Simulation summary

Crystal	Space group	System	Method	Volume per atom [Å^3/atom]	measured
C54 titanium digermanide	Fddd, No. 70	(100) biaxial strain, ε = +2%	MS-PBEl	16.3	unstrained TiGe2 (Fddd): volume = 15.97 Å³/atom (diffraction)
AuAgIn	P4/nmm	-	DFT-PBEsol	18.6	-
SrCaSn3O8	Cm	-	hybrid DFT (HSE06)	14.4	-
Zr2B	R-3m, No. 166	-	PET-OMAD-S (machine-learned potential)	16.5	-
Mg3Se2Te	Imm2, No. 44	-	DFT (r2SCAN)	28.6	-
K2Na2MgZn3P4	Fmm2	-	r2SCAN+D3(BJ)-ATM	21.1	-
Mg2CdZnS4	R3m, No. 160	-	DFT-PBEsol	17.6	-
BaPdAlSi2	I4mm, No. 107	-	hybrid DFT (HSE06)	20.6	-
Li2BaP2	I4/mmm, No. 139	-	DFT (r2SCAN)	19.9	-
Zr6AgIn	Pm-3, No. 200	-	HSE12	21.9	-
AgZnInSe3	P1	-	DFT (r2SCAN)	26.2	-
Zr8AgAuIn2	C2/m, No. 12	-	DFT (r2SCAN)	21.7	-
Pd3RuSi8	Pm-3m, No. 221	-	hybrid DFT (HSE06)	15.4	-
wurtzite ZnSe	P63mc	-0.5% uniaxial strain along [11-20]	PBEsol+U	22.5	unstrained ZnSe (P63mc): volume = 22.39 Å³/atom (diffraction)
RuCuAl2	Cmme	-	DFT (r2SCAN)	13.2	-
2H-niobium disulfide	P63/mmc, No. 194	(0001) biaxial strain, ε = +1.2%	r2SCAN+rVV10	19.9	-